Computed values

Q: What does HSE06 give for cesium gold aluminum fluoride (Cs2AuAlF6) (space group I4/mmm, No. 139)?
A: The calculated minimum direct energy gap is 4.82 eV.

Q: What does r2SCAN+rVV10 give for tantalum tungsten osmium selenide (Ta9W4Os3Se2) (space group P4mm, No. 99)?
A: The V/N is 17.1 Å^3/atom.

Q: What does r2SCAN give for PmZnSbO (space group P4/nmm, No. 129)?
A: The V/N is 20.5 Å^3/atom.

Q: What does r2SCAN+rVV10 give for cubic perovskite RbTaO3?
A: The formation energy is -2.90 eV per atom.

Q: What does r2SCAN+U give for lithium molybdenum oxide (Li3Mo4O8) (space group C2, No. 5) (remark: the magnetic order is undecided)?
A: The maximum local moment m_max is 1.72 μ_B and the saturation magnetic polarisation Js is 0.00 T.

Q: What does r2SCAN give for InIr3S6 (space group Pc)?
A: The modulus of elasticity in shear is 78 GPa and the Young's modulus E is 199 GPa.

Task: estimate the r2SCAN result for praseodymium magnesium platinum oxide (Pr2MgPtO6) (space group P21/c, No. 14) (remark: 4f moments left out).
Answer: net spin moment 0.00 μ_B/atom

Task: estimate the r2SCAN+rVV10 result for Sr3SbI3 (space group Pm-3m).
Answer: formation energy -1.75 eV per atom

Task: estimate the r2SCAN result for Ni4As3Se5 (space group R3, No. 146).
Answer: maximum local moment m_max 0.64 μ_B, saturation magnetic polarisation Js 0.04 T, Fermi-level spin polarization magnitude 8 % and energy by which FM order is favored over the best competing order -19 meV per magnetic atom

Task: estimate the r2SCAN result for lanthanum ruthenium silicide (LaRu3Si2) (space group Imma, No. 74).
Answer: calculated electronic band gap 0.00 eV
In experiments on LaRu3Si2 (phase not stated), the band gap is 0 eV (a metal, no gap).

Task: estimate the HSEsol result for FrTlGeBr6 (space group F-43m).
Answer: calculated electronic band gap 1.83 eV

Task: estimate the r2SCAN result for lithium manganese nitride (Li2MnN2) (space group I-42d, No. 122).
Answer: ρ_calc 3.19 g cm⁻³, E_hull (compound itself excluded from the hull) 53 meV atom⁻¹, cohesive energy 3.77 eV per atom and DOS at the Fermi level 0.27 per eV per atom

Q: What does r2SCAN give for LiCaC2N (space group Cm, No. 8)?
A: The ρ_calc is 2.26 g cm⁻³ and the cohesive energy is 5.29 eV per atom.

Task: estimate the r2SCAN+rVV10 result for scandium protactinium fluoride (ScPaF8) (space group Pm-3m, No. 221).
Answer: formation energy -4.07 eV per atom

Q: What does r2SCAN give for ScNi4As2 (space group P42/mnm)?
A: The ρ_calc is 7.75 g cm⁻³, the E_hull (compound itself excluded from the hull) is -31 meV atom⁻¹, the cohesive energy is 4.66 eV per atom and the DOS at the Fermi level is 0.62 per eV per atom.

Q: What does r2SCAN give for sodium cadmium antimonide (NaCdSb) (space group Pnma, No. 62)?
A: The formation energy is -0.45 eV per atom.

Q: What does r2SCAN+U give for strontium vanadium chloride (SrV2Cl6) (space group P-31m, No. 162)?
A: The calculated electronic band gap is 3.33 eV.

Task: estimate the r2SCAN+D3 result for Sr2Zr2TeSe5 (space group P21/m).
Answer: V/N 26.8 Å^3/atom

Task: estimate the r2SCAN+rVV10 result for potassium lead fluoride (KPbF3) (space group Cmcm, No. 63).
Answer: net spin moment 0.00 μ_B/atom

Task: estimate the r2SCAN result for thallium nickel oxide (TlNiO3) (space group Pnma, No. 62).
Answer: formation energy -0.89 eV per atom

Task: estimate the r2SCAN result for manganese sulfide (MnS2) (space group P21/c, No. 14).
Answer: V/N 13.5 Å^3/atom
Experiment gives MnS2 (Pa-3) a volume of 18.76 Å³/atom (diffraction).

Q: What does r2SCAN give for CrF2 (space group P21/c)?
A: The maximum local moment m_max is 3.10 μ_B, the saturation magnetic polarisation Js is 1.19 T and the energy by which FM order is favored over the best competing order is 1 meV per magnetic atom.
Measurements on it find an ordered moment of 3.96 μB (distorted rutile, for Cr).

Task: estimate the r2SCAN result for scandium aluminum silicide (Sc2Al3Si) (space group Amm2, No. 38).
Answer: ρ_calc 3.03 g cm⁻³, E_hull (compound itself excluded from the hull) 210 meV atom⁻¹, cohesive energy 4.32 eV per atom and DOS at the Fermi level 0.46 per eV per atom

Q: What does r2SCAN+U give for rubidium iron palladium fluoride (Rb2FePdF6) (space group I4/mmm, No. 139)?
A: The ρ_calc is 4.88 g cm⁻³ and the E_hull (compound itself excluded from the hull) is 84 meV atom⁻¹.

Task: estimate the r2SCAN result for KNaEuTaO5 (space group P4/nmm, No. 129).
Answer: net spin moment 0.00 μ_B/atom

Q: What does r2SCAN give for calcium manganese nitride (Ca3MnN3) (space group P63/m, No. 176)?
A: The maximum local moment m_max is 1.56 μ_B, the saturation magnetic polarisation Js is 0.00 T and the energy by which FM order is favored over the best competing order is -14 meV per magnetic atom.

Task: estimate the AFQMC on cohesion (with the RPA's size correction) result for MgZnC (space group F-43m).
Answer: E_coh (AFQMC) 3.18 eV per atom and fraction of the cohesive energy due to electron correlation 47 %

Q: What does r2SCAN give for orthorhombic perovskite LaMnO3?
A: The ρ_calc is 6.68 g cm⁻³, the cohesive energy is 6.15 eV per atom and the DOS at the Fermi level is 0.09 per eV per atom.
In the lab, it shows a density of 6600 kg/m³, or 6.6 g/cm³ (298 K, from lattice constants) and a cohesive energy of 6.084 eV per atom (perovskite).

Task: estimate the r2SCAN result for intermetallic La3Au3Bi4 (space group I-43d, No. 220).
Answer: ρ_calc 10.90 g cm⁻³, E_hull (compound itself excluded from the hull) -73 meV atom⁻¹ and cohesive energy 4.06 eV per atom

Q: What does PBE give for GeAs2Te4 (space group R-3m, No. 166)?
A: The V/N is 29.1 Å^3/atom.

Task: estimate the HSE06 result for sodium yttrium magnesium fluoride (NaYMgF6) (space group P3, No. 143).
Answer: calculated minimum direct energy gap 9.67 eV

Q: What does r2SCAN+rVV10 give for neptunium selenide (NpSe3) (space group Pm-3n, No. 223)?
A: The ρ_calc is 9.49 g cm⁻³, the cohesive energy is 4.46 eV per atom and the DOS at the Fermi level is 0.217 per eV per atom.